Calculated properties

According to r²SCAN, Cd3SnHgSe5 (R3m, no. 160) has a DOS near EF (about ±0.2 eV) of 0.155 states/eV per atom.

At the PBEsol level, TiPtGe (P4/nmm, no. 129) shows a DOS near EF (about ±0.2 eV) of 0.293 states/eV per atom.

At the PBEsol level, BaAg2Ge2 (I4/mmm, no. 139) shows a DOS near EF (about ±0.2 eV) of 0.356 states/eV per atom.

According to LDA, MgTaCoAu (P4mm) has a DOS near EF (about ±0.2 eV) of 0.773 states/eV per atom and an average electron speed at the Fermi level of 3.349 10⁵ m/s.

At the LDA level, φ-AgIn2 (I4/mcm) (+1.5% uniaxial strain along [001]) shows a DOS near EF (about ±0.2 eV) of 0.373 states/eV per atom.

At the r²SCAN level, BaCaMn4As4 (Pm) (-1% biaxial strain in the (001) plane) shows a DOS near EF (about ±0.2 eV) of 0.528 states/eV per atom, a DOS spin polarization near EF of 6.29 % and a maximum site-projected spin moment of 3.591 Bohr magnetons.

At the LDA (VWN) level, ScPb (Pnma, no. 62) shows a DOS near EF (about ±0.2 eV) of 0.693 states/eV per atom.

According to TASK, ReRu4Co3 (Cmm2, no. 35) (at 1.5 GPa) has a DOS near EF (about ±0.2 eV) of 0.868 states/eV per atom, a DOS spin polarization near EF of -6.30 % and a maximum site-projected spin moment of 1.706 Bohr magnetons.

According to r2SCAN+rVV10, CaAg2Si2 (I4/mmm, no. 139) ((100) plane strained biaxially by +2.4%) has a DOS near EF (about ±0.2 eV) of 0.281 states/eV per atom, an E(ε) − E(0) of 11.42 meV atom⁻¹ and an average in-plane normal stress (+ tensile, − compressive) of 3.827 GPa.

According to WC, AuAg2Sn4 (C2/m, no. 12) has a DOS near EF (about ±0.2 eV) of 0.389 states/eV per atom.

At the HSE06 level, FeCo4Ni (P6/mmm, no. 191) (lattice fixed to that of FeCo4Pt) shows a DOS near EF (about ±0.2 eV) of 0.397 states/eV per atom, a DOS spin polarization near EF of -50.63 % and a maximum site-projected spin moment of 3.289 Bohr magnetons.

According to SCAN, CdHfPd2 (Fm-3m, no. 225) has a DOS near EF (about ±0.2 eV) of 0.496 states/eV per atom and an average electron speed at the Fermi level of 6.392 10⁵ m/s.

At the LDA level, Ir8Ni (I4/mmm, no. 139) ((110) plane strained biaxially by -1%) shows a DOS near EF (about ±0.2 eV) of 1.099 states/eV per atom.

At the HSE06 level, gamma-TiCu (P4/nmm, no. 129) ([110], [001] shear strain component = +2.25%) shows a DOS near EF (about ±0.2 eV) of 0.432 states/eV per atom, an average electron speed at the Fermi level of 4.692 10⁵ m/s, an E(ε) − E(0) of 2.024 meV atom⁻¹ and a shear stress of 1.855 GPa.

At the r²SCAN level, CoAgInSb (Pmn2_1, no. 31) shows a DOS near EF (about ±0.2 eV) of 0.419 states/eV per atom.

According to r2SCAN+rVV10, TaPtS2Se2 (Cm, no. 8) has a DOS near EF (about ±0.2 eV) of 0.559 states/eV per atom.

At the r²SCAN level, W2Ru7Pt (P3m1) shows a DOS near EF (about ±0.2 eV) of 0.838 states/eV per atom.

At the rev-vdW-DF2 level, TaWCo6 (Pmm2) (+2% biaxial strain in the (001) plane) shows a DOS near EF (about ±0.2 eV) of 0.919 states/eV per atom, a DOS spin polarization near EF of -1.23 % and a maximum site-projected spin moment of 0.681 Bohr magnetons.

According to LDA, L12 FePd3 (Pm-3m) has a DOS near EF (about ±0.2 eV) of 1.019 states/eV per atom, an average electron speed at the Fermi level of 2.716 10⁵ m/s, a DOS spin polarization near EF of -51.46 % and a maximum site-projected spin moment of 3.132 Bohr magnetons. As measured, FePd3 (Pm-3m) has an ordered moment of 2.73 μB (ordered AuCu3 type, for Fe).

At the r²SCAN level, Ta3Rh5 (Cmmm, no. 65) shows a DOS near EF (about ±0.2 eV) of 0.716 states/eV per atom.

According to r²SCAN, Sr2Fe4GeP3 (Amm2) (+2.25% shear strain between [100] and [010]) has a DOS near EF (about ±0.2 eV) of 0.531 states/eV per atom, an E(ε) − E(0) of 2.114 meV atom⁻¹ and a shear stress of 1.822 GPa.

According to PBEsol, Cu8Ga (I4/mmm, no. 139) has a DOS near EF (about ±0.2 eV) of 0.328 states/eV per atom, a G_Hill of 52.80 GPa, an E_VRH of 142.8 GPa, a c11 of 257.6 GPa, a c12 of 84.42 GPa and a c13 of 142.5 GPa.

At the TM level, Co7Al (Fm-3m, no. 225) shows a DOS near EF (about ±0.2 eV) of 0.822 states/eV per atom, a DOS spin polarization near EF of -51.42 % and a maximum site-projected spin moment of 1.629 Bohr magnetons.

At the PBEsol level, Pd4CuGa (C2/m, no. 12) shows a DOS near EF (about ±0.2 eV) of 0.387 states/eV per atom.